Calculated properties

VSnS2Se2 (P3m1), +2.25% biaxial strain in the (0001) plane | rev-vdW-DF2 | electronic DOS in a window of about ±0.2 eV centered on the Fermi energy 0.346 states/eV per atom | spin polarisation of the electronic states near the Fermi level 78.45 % | highest spin magnetic moment among all atomic sites 1.194 Bohr magnetons
NaNbO3 (Pm-3m) | DFT (r2SCAN) | aggregate shear-wave velocity V_S 5.038 km s⁻¹ | Debye temperature Θ_D from the average sound velocity 722.3 K
monoclinic K6S2HCl (C2, monoclinic) | DFT-PBEsol | E_f -0.95 eV/atom
Sn4S5Se3 (P3m1), +1% biaxial strain in the (0001) plane | DFT (LDA) | volume per atom 23.0 Å3/atom
CaTlNiO4 (P212121) | DFT (r2SCAN) | highest spin magnetic moment among all atomic sites 1.890 Bohr magnetons
rhombohedral Cs6OCl4 (R-3c, rhombohedral), biaxially strained by -1% in the (0001) plane | DFT-PBE | ε_⊥ (normal to the (0001) plane) 0.565 %
Mg4VN4 (P-43m) | r²SCAN+rVV10 | magnetic moment 0.11 μB per atom
trigonal Sn4Si4C5Ge3 (P3m1, trigonal), biaxially strained by -1.2% in the (0001) plane | DFT (LDA) | electronic DOS in a window of about ±0.4 eV centered on the Fermi energy 0.152 states/eV per atom
hexagonal ordered W0.5Mo0.5S2 (P-6m2, hexagonal) | optB88-vdW | calculated energy gap 0.91 eV [expt.: W0.5Mo0.5S2 (alloy, P63/mmc): band gap = 1.4 eV (photoluminescence at ambient conditions)]
monoclinic ZrS3 (P21/m, monoclinic), biaxially strained by +1% in the (001) plane | rVV10 | strain energy E_s 1.788 meV per atom | average in-plane stress (tensile positive) 1.315 GPa
h-BN (P63/mmc), +2% uniaxial strain along [1-100], other dimensions held | rev-vdW-DF2 | lowest optical phonon frequency at Γ (imaginary shown as negative) 35.74 cm⁻¹
orthorhombic Al4PAs2Sb (Pmm2, orthorhombic), [100] axis strained uniaxially by +0.8% | DFT-PBE | volume per atom 24.4 Å3/atom
Ba5OSe4 (I4/mmm) | SevenNet-l3i5 (machine-learned potential) | E_f -2.06 eV/atom
TaSnS4, 2D sheet | DFT-PBEsol | lowest optical phonon frequency at Γ (imaginary shown as negative) 14.71 cm⁻¹
ZnSc2O4 (Fd-3m) | MACE-MPA-0 (machine-learned potential) | B_0 158 GPa
trigonal SbVS4 (P3m1, trigonal) | PBE+D3(BJ) | volume per atom 19.9 Å3/atom
monoclinic Na6BiSbO8 (P2, monoclinic), -4.5% biaxial strain parallel to (100), zero out-of-plane strain | DFT-PBEsol | calculated energy gap 1.55 eV
hexagonal VNb2CN2 (P-6m2, hexagonal) | DFT-PBE | electronic DOS in a window of about ±0.2 eV centered on the Fermi energy 0.428 states/eV per atom
trigonal Sn2CGe (P3m1, trigonal), [0001] axis strained uniaxially by +1% | DFT-PBE | volume per atom 22.8 Å3/atom
monoclinic Pb4S2SeTe (P2/m, monoclinic) | PET-MAD-S 1.6 (machine-learned potential) | polycrystalline shear modulus in the Voigt-Reuss-Hill approximation 23.50 GPa | VRH Young's modulus 60.71 GPa | ν (Hill average) 0.291 | longitudinal sound speed in the polycrystalline material 3.212 km s⁻¹ | aggregate shear-wave velocity V_S 1.743 km s⁻¹ | Debye temperature Θ_D from the average sound velocity 187.4 K
cubic SrSbO3 (Pm-3m, cubic) | DFT-PBE | a-axis length 4.226 angstrom | mass per unit volume 5.664 g/cm³ | average nearest-neighbor distance ⟨d_NN⟩ 2.288 angstrom
monoclinic Cd2ZnS3 (C2, monoclinic) | DFT-PBEsol | hole conductivity effective mass (directional harmonic mean) 0.312 mₑ
SrAl2SnO6 (I-42m) | PBE0@PBE | calculated energy gap 3.13 eV
GeSSe (P3m1) | PBE+D3(BJ) | polycrystalline shear modulus in the Voigt-Reuss-Hill approximation 21.07 GPa | VRH Young's modulus 53.48 GPa | C12 43.94 GPa | C13 17.02 GPa | C33 32.23 GPa | C44 10.94 GPa
rhombohedral Au4InBi (R3, rhombohedral), biaxially strained by -3% in the (0001) plane | DFT-PBEsol (remark: doubtful) | strain energy E_s 17.63 meV per atom
hexagonal MoPt (P-6m2, hexagonal) | DFT-PBE | volume per atom 15.6 Å3/atom
3C-SiC (F-43m) | rVV10 | E_f -0.27 eV/atom [expt.: formation enthalpy = -62.7 kJ/mol (3C, 298 K)]
orthorhombic Rb2S3 (Cmc21, orthorhombic), biaxially strained by +1% in the (100) plane | DFT-PBE | a-axis length 7.514 angstrom | cell parameter along the b axis 10.80 angstrom | c-axis lattice parameter 8.019 angstrom | mass per unit volume 2.726 g/cm³ | average nearest-neighbor distance ⟨d_NN⟩ 2.595 angstrom | minimum first-shell distance around Rb 3.286 angstrom [expt.: Rb2S3 (Cmc21): a = 7.513, b = 10.375, c = 7.769 Å (diffraction, on the paper's own axes); unstrained Rb2S3 (Cmc21): density = 2.68 g/cm³]
rhombohedral Li2CdZnP2 (R3m, rhombohedral), [1-100] axis strained uniaxially by -1.5% | DFT-PBE | hole conductivity effective mass (directional harmonic mean) 0.204 mₑ | strain energy E_s 1.309 meV per atom | uniaxial stress (tension positive) -1.565 GPa
cubic Cu3Mn4BiO12 (Im-3, cubic) | PBE+U | magnetic moment 0.80 μB per atom
rhombohedral GeBi2Te4 (R3m, rhombohedral), +3% biaxial strain parallel to (0001), zero out-of-plane strain | optB88-vdW | strain energy E_s 15.19 meV per atom | average in-plane stress (tensile positive) 2.172 GPa
tetragonal Mn2Fe2PtNi5 (P4mm, tetragonal), [001] axis strained uniaxially by +0.5% | r²SCAN+rVV10 | volume per atom 12.0 Å3/atom